| crystal | symmetry | functional | shear modulus [GPa] | Young's modulus [GPa] | observed |
|---|---|---|---|---|---|
| C14 Laves phase Fe$_2$Ta | - | r2SCAN | 103 | 264 | Young's modulus = 282 GPa (nanoindentation) |
| CoFeSi | No. 164 | r2SCAN | 124 | 318 | - |
| CuS$_2$Sm | No. 14 | r2SCAN | 44 | 112 | - |
| FeB-type hafnium monoboride | - | LDA | 173 | 408 | - |